Simulation summary

## CsCl-type AuMg
PBE+D4 results
average volume per atom: 17.6 Å3/atom
observed: volume 17.48 Å³/atom (diffraction)

## titanium boride TiB (space group Pnma)
PBEsol results
average volume per atom: 10.4 Å3/atom
observed: volume 10.67 Å³/atom (diffraction)

## Janus SnSSe (space group P3m1)
LDA results
average volume per atom: 23.2 Å3/atom

## Co (space group Cmcm)
MACE-MPA-0 (machine-learned potential) results
average volume per atom: 10.9 Å3/atom
observed: Co (Fm-3m): volume 11.13 Å³/atom (diffraction)

## SeTe4Zn5 (space group R3m)
PBEsol results
average volume per atom: 26.8 Å3/atom

## MnFePtNi9 intermetallic (space group Amm2)
PBEsol results
average volume per atom: 11.1 Å3/atom

## tantalum niobium nitride TaNbN2 (space group Cmc21)
PET-OMat-S (machine-learned potential) results
average volume per atom: 11.0 Å3/atom

## Si3C2 (space group Cm)
PBE results
average volume per atom: 12.0 Å3/atom

## Au5CuSn6 intermetallic (space group P-3m1)
PBE results
average volume per atom: 23.1 Å3/atom

## gallium nitride GaN
PBEsol results
average volume per atom: 11.4 Å3/atom
observed: volume 11.52 Å³/atom (diffraction)

## indium aluminum phosphide InAlP2 (space group Cm)
PET-OMat-S (machine-learned potential) results
average volume per atom: 23.5 Å3/atom

## Ca2ZnWO6 (space group P21/c)
LDA results
average volume per atom: 11.2 Å3/atom

## magnesium zinc oxide Mg3ZnO4 (space group Pmmm)
r²SCAN results
average volume per atom: 9.4 Å3/atom

## SSiZr (space group P4/nmm)
PBE results
average volume per atom: 17.1 Å3/atom
observed: volume 16.95 Å³/atom (diffraction)

## Hg4SeTe3 (space group P-43m)
Stillinger-Weber (force field) results
average volume per atom: 32.3 Å3/atom

## RhNiAs (space group P4/nmm)
PET-MAD-S 1.6 (machine-learned potential) results
average volume per atom: 13.1 Å3/atom
observed: volume 12.93 Å³/atom (diffraction)